Calculations on orthorhombic Hf3Ti4N7 (Immm) (shear strain of +1.2% between the [100] and [010] directions) with PBE yield a mean distance to the nearest neighbour of 2.159 Å, a shortest distance from N to its first shell of neighbours of 2.127 Å and a longest distance from N to its first shell of neighbours of 2.265 Å.

Calculations on cubic NiSi2 (Fm-3m) (-3% [110] uniaxial strain) with PET-MAD-S 1.6 (machine-learned potential) yield an energy relative to the unstrained cell of 8.628 meV/atom and a uniaxial stress, positive in tension of -7.062 GPa.

Calculations on ZrPtGe (P-43m) with PBEsol yield a density of states within about 0.4 eV of the Fermi level of 0.680 states/eV per atom and an energy relative to the F-43m order of 440.3 meV/atom.

Calculations on monoclinic HfGe2SiO8 (Pm) (+0.8% (001) biaxial strain) with r2SCANh yield a calculated smallest direct gap of 3.406 eV.

Calculations on zincblende InP (-1% [110] uniaxial strain) with Vashishta (force field) (remark: without LO-TO splitting) yield a highest zone-center phonon of 324 cm⁻¹. In the lab, InP (F-43m) shows a highest zone-centre phonon of 304 cm⁻¹ (at room temperature, by Raman scattering, on a single crystal).

Calculations on Mg2WB6 (P6/mmm) (-1% biaxial strain in the (0001) plane) with PET-OMat-S (machine-learned potential) yield an energy relative to the unstrained cell of 3.455 meV/atom and a mean in-plane stress, positive in tension of -5.983 GPa.

Calculations on orthorhombic AuBiNb2O6 (Pmm2) with PBE (remark: doubtful: it includes the strain energy of another functional's geometry) yield a formation energy of -1.85 eV per atom.

Calculations on Fe4Ni (R-3m) with MEAM (force field) yield a bulk modulus of 175 GPa. Experimentally, Fe0.8Ni0.2 (alloy, ε (hcp), P63/mmc) has a bulk modulus of 171.8 GPa (high-pressure phase, extrapolated to zero pressure, diamond-anvil XRD).

With PET-MAD-S 1.6 (machine-learned potential), we obtain for 3C-SiC (F-43m) (remark: without LO-TO splitting) a highest zone-center phonon of 756 cm⁻¹. In the lab, it shows a highest zone-centre phonon of 797.5 cm⁻¹ (3C (zinc blende), 292 K, FTIR reflectance).

Calculations on monoclinic Ni4In3Al3 (P2/m) (+1.2% [100] uniaxial strain) with MACE-MPA-0 (machine-learned potential) yield a volume of 16.1 Å³ per atom.

Calculations on Bi2FeAlO6 (R3) (+1.5% biaxial strain in the (0001) plane) with WC yield a magnetic moment of 0.50 μB per atom.

With PBE, we obtain for orthorhombic Li4Cl3Br (Cmmm) a hole mass (harmonic mean over directions) of 0.905 m_e, a shear modulus (Hill average) of 19.18 GPa and a Young's modulus (Hill average) of 47.84 GPa.